Calculated properties

cubic boron arsenide (space group F-43m) | GW (G0W0@PBE) | computed energy gap 1.62 eV [measured: band gap = 1.82 eV (cubic (zinc blende), single crystal, 300 K, UV-visible absorption)]
rhombohedral barium hexafluorosilicate (space group R-3m) | WC | computed energy gap 7.66 eV
hexagonal cadmium selenide, at 0.5 GPa | AM05 | computed energy gap 0.59 eV [measured: CdSe (P63mc) at ambient pressure: band gap = 1.8 eV (0 K)]
T2-MgAl2C2 (space group P-3m1), -1% uniaxial strain along [11-20] | HSE06@PBE | computed energy gap 2.46 eV
LiBeSb (space group P4/nmm) | GW (G0W0@PBE) | computed energy gap 1.21 eV
rock-salt CsF (space group Fm-3m), at 1 GPa | GW (G0W0@PBE) | computed energy gap 8.42 eV [measured: CsF (Fm-3m) at ambient pressure: band gap = 9.9 eV]
C49 HfSi2 (space group Cmcm) | DFT-r2SCAN | computed energy gap 0.00 eV [measured: band gap = 0 eV (metallic, no gap)]
cubic beryllium molybdate (space group F-43m) | PBE0@PBE | computed energy gap 6.51 eV
orthorhombic HGaO2 (space group Pnnm), on the lattice of HAlO2 | DFT-PBEsol | computed energy gap 4.59 eV [measured: HGaO2 (Pnma): band gap = 5.27 eV (film)]
KTaO3 (space group Pm-3m), +2% biaxial strain in the (001) plane | GW (G0W0@PBE) | computed energy gap 3.20 eV [measured: unstrained KTaO3 (perovskite, Pm-3m): band gap = 3.5 eV (approximate)]
Mg3ZnO4 (space group P4/mmm), -2.4% biaxial strain in the (001) plane | PW91 | computed energy gap 2.55 eV
GaIn2P3 (space group P3m1) | HSE03 | computed energy gap 1.26 eV
tetragonal GeSi3 (space group P-4m2), -0.8% biaxial strain in the (001) plane | GFN1-xTB (tight binding) (remark: doubtful: the gap is so narrow that the bands may be crossed or inverted) | computed energy gap 0.09 eV
GeSiC2 (space group P-4m2), +1% biaxial strain in the (100) plane | HSE06@PBE | computed energy gap 2.27 eV
half-Heusler ScNiSb (space group F-43m) | HSEsol | computed energy gap 0.41 eV [measured: band gap = 0.38 eV (Arrhenius fit of resistivity)]
orthorhombic NbTiMo2 (space group Cmmm), on the lattice of NbWMo2 | DFT-PBEsol | computed energy gap 0.00 eV
cubic Rb3LiI4 (space group Pm-3m) | rev-vdW-DF2 | computed energy gap 3.01 eV
rock-salt CaS (space group Fm-3m), +0.8% biaxial strain in the (111) plane | GW (G0W0@PBE) | computed energy gap 4.07 eV [measured: unstrained CaS (Fm-3m): band gap = 4.43 eV (roughly, an indirect gap between Γ and X, at an unstated temperature)]
beta-BaCu2S2, +2% biaxial strain in the (001) plane | DFT (LDA) (remark: doubtful: the gap is so narrow that the bands may be crossed or inverted) | computed energy gap 0.14 eV [measured: unstrained BaCu2S2 (phase not stated): band gap = 2.3 eV]
fergusonite lanthanum niobate (space group C2/c) | HSE06@PBE | computed energy gap 5.58 eV [measured: optical gap = 4.35 eV (from a fit that allows for excitons, at an unstated temperature, by diffuse reflectance, on a powder)]
TiTaRu2 (space group P4/mmm) | LAK | computed energy gap 0.00 eV
hexagonal CuAl (space group P-6m2) | DFT-r2SCAN | computed energy gap 0.00 eV [measured: CuAl (C2/m): band gap = 0 eV (metallic, no gap)]
rhombohedral VNbCP (space group R3m) | DFT-PBEsol | computed energy gap 0.00 eV
nordenskiöldine (CaB2SnO6) | DFT (LDA) | computed energy gap 3.80 eV